How well do first-principles methods describe P2Te2O9 (Cc)?

Volume: calculated: PET-OMat-S (machine-learned potential) 13.9 Å³/atom; hybrid DFT (HSE06) 13.4 Å³/atom; DFT-PBEsol 13.22 Å³/atom; r²SCAN+rVV10 12.86 Å³/atom; DFT (r2SCAN) 13.2 Å³/atom | expt.: 13.21 Å³/atom (298 K, diffraction)
Band gap: calculated: DFT (r2SCAN) 4.22 eV; DD-RSH-CAM 6.53 eV; GW (G0W0 from r²SCAN) 6.03 eV; DFT-PBE 3.64 eV; hybrid DFT (HSE06) 5.07 eV; DD-r²SCANH with spin-orbit coupling 6.20 eV; r²SCAN+rVV10 4.25 eV; DFT-PBEsol 3.65 eV; PBE0@PBE 5.85 eV | expt.: 4.3 eV
Formation energy: calculated: r²SCAN+rVV10 -1.813 eV/atom; hybrid DFT (HSE06) -1.659 eV/atom; DFT (r2SCAN) -1.753 eV/atom | expt.: -2264.4 kJ/mol, or -1.8053 eV/atom (formation enthalpy, 298 K)